HSE run on orthorhombic CdP₂ finished: theoretical least direct gap = 2.46 eV; vs experiment: CdP2 (P43212): band gap 2.02 eV (single crystal, 293 K)
rev-vdW-DF2 run on tetragonal BaO2 (I4/mmm) finished: net moment = 0.00 μB/atom
HSE run on TlCuCd2Sb2Se2S4 (Pmn21) finished: theoretical least direct gap = 2.63 eV
r2SCAN+rVV10 run on tetragonal AuKS (I4/mmm) finished: density = 4.84 g/cm³, energy above competing phases = 44 meV/atom, cohesive energy = 3.40 eV/atom